Within PBE+D3(BJ), a 2D slab of Pt3SSe5 (R3) (2-layer) is found to have a computed E_gap of 0.31 eV.
GaAlO3 (Cm) was studied in HSE06 hybrid DFT, where its computed E_gap equals 5.04 eV. Experiment gives GaAlO3 (alloy, R-3c) a band gap of 6.45 eV (film, XPS energy-loss onset).
Y3Ni2PdAl3 (P-6) was studied in DFT (PBE), where its computed E_gap equals 0.00 eV.
YScTa2O8 (C2) was studied in HSE06 hybrid DFT, where its computed E_gap equals 5.41 eV.
The (001) facet of SnGe2O6 (C2/c) (5.3-Å-thick slab) was studied in LAK, where its computed E_gap equals 1.78 eV.
ordered MgGa0.5Al1.5O4 (R-3m) was studied in DFT (PBE), where its computed E_gap equals 4.60 eV.
Within HSE06@PBE, the (010) facet of InGaAlP3 (Cm) (5.9-Å-thick slab) is found to have a computed E_gap of 1.31 eV.
A 2D slab of SnSb2Te4 (R-3m) (2-layer) was studied in HSEsol, where its computed E_gap equals 0.52 eV.
Within HSE06 hybrid DFT, ordered In0.2Ga0.4Al0.4As (Cm) is found to have a computed E_gap of 1.33 eV.
The (010) facet of In2AlP3 (Cc) (10.5-Å-thick slab) was studied in HSE06@PBE, where its computed E_gap equals 2.18 eV.
Within DFT (PBEsol), ordered Sn0.5Ge0.5N (Ima2) is found to have a computed E_gap of 0.59 eV.
Within r2SCAN+rVV10, MoRuSi (F-43m) is found to have a computed E_gap of 0.00 eV.